crystal	symmetry	case	theory	remark	result	experiment
InGa2AlS6	R3	-	PBEsol	-	direction-averaged hole mass mh (harmonic mean) 0.600 m₀	-
Si5GeN8	Cc	shear strain of +2.25% between the [001] and [010] directions	GFN1-xTB (tight binding)	-	average electron effective mass 1.16 m₀	-
cubic SrZrO3	Pm-3m	-	HSE06	-	theoretical energy gap 4.9 eV	-
LiAlO2	P3m1	-	SCAN	-	volume per atom 10 Å³/atom	LiAlO2 (P41212): volume = 10.43 Å³/atom (345 K, diffraction)
Co2TiO4	Imma	-	PBE+U	-	largest atomic spin magnetic moment 2.670 Bohr magnetons	Co2TiO4 (alloy, Fd-3m): ordered moment = 2.11 μB (for Co, 1.6 K, neutron powder diffraction)
In3AlP3As	Amm2	-	PBEsol	-	ΔE relative to the Cm configuration 0.721 meV per atom	-
36R-ZnS	-	-	PBEsol	-	E_f -0.8 eV/atom	ZnS (β, F-43m): formation enthalpy = -203 kJ/mol
Li6PtPb2	P-62m	-	MACE-MPA-0 (machine-learned potential)	-	bulk elastic modulus 30 GPa	-
BaCaF2Br2	R3m	-	PBE+D3	without LO-TO splitting	maximum zone-center phonon frequency (no LO-TO splitting) 300 cm⁻¹	-
SiO2	Ima2	+1.6% biaxial strain in the (001) plane	PBE	doubtful	direction-averaged hole mass mh (harmonic mean) 4.938 m₀	-
Au2InSnSb2	R3m	+1.5% [0001] uniaxial strain	PBE	-	volume per atom 26 Å³/atom	-
ZrWC2	Pmm2	-	r²SCAN	-	lattice parameter a 2.870 angstrom; unit-cell edge length b 3.071 angstrom; lattice constant c 5.394 angstrom; density 10.45 g/cm³; average distance from each atom to its closest neighbor 2.223 angstrom; shortest Zr nearest-neighbour distance 2.334 angstrom	-